Calculated properties

rhombohedral CoMn in R-3m, No. 166, strained +1.2% in shear between [11-20] and [0001] | LDA (VWN) | theoretical band-gap energy 0.00 eV
monoclinic LiV2O4 in P21/m, No. 11 | GGA-PBE | volume per atom 11.0 Å³ per atom [expt.: LiV2O4 (Fd-3m): volume = 10.00 Å³/atom (295 K, diffraction)]
cubic Al3InP4 in P-43m, No. 215, under biaxial strain of +0.5% in the (001) plane | GFN1-xTB (tight binding) | volume per atom 22.8 Å³ per atom
cubic Sc4Se3S in Pm-3m, No. 221 | rev-vdW-DF2 | volume per atom 19.6 Å³ per atom
rhombohedral CsNaF2 in R-3m, No. 166, under biaxial strain of +1.5% in the (0001) plane | revPBE | volume per atom 22.1 Å³ per atom
trigonal CdZn3O4 in P3m1, No. 156 | GGA-PBEsol | volume per atom 12.8 Å³ per atom
cubic NiNaF3 in Pm-3m, No. 221 | MACE-MPA-0 (machine-learned potential) (remark: without LO-TO splitting) | maximum zone-center phonon frequency (no LO-TO splitting) 485 cm-1
monoclinic Ga2Al2PSb3 in Pm, No. 6 | MACE-MPA-0 (machine-learned potential) | heat of formation -0.21 eV atom⁻¹
monoclinic Ga2Al2SiO8 in Cm, No. 8 | r²SCAN | theoretical E_g (direct) 4.152 eV
monoclinic tungsten sulfoselenide (WSeS) in Cm, No. 8, under biaxial strain of -1% in the (001) plane | GFN1-xTB (tight binding) | ΔE vs. the undeformed cell 2.526 meV per atom | half-trace of the in-plane stress tensor (compression negative) -2.303 GPa
monoclinic Si2GeO6 in C2, No. 5, under biaxial strain of +2.4% in the (001) plane | r²SCAN | longest Ge–X distance (X = first-shell neighbor) 1.738 Å | perpendicular strain ε_⊥ along the (001) normal -0.867 %
CuCdGa4Bi4 in C222, at 4.5 GPa | GGA-PBE | volume per atom 24.5 Å³ per atom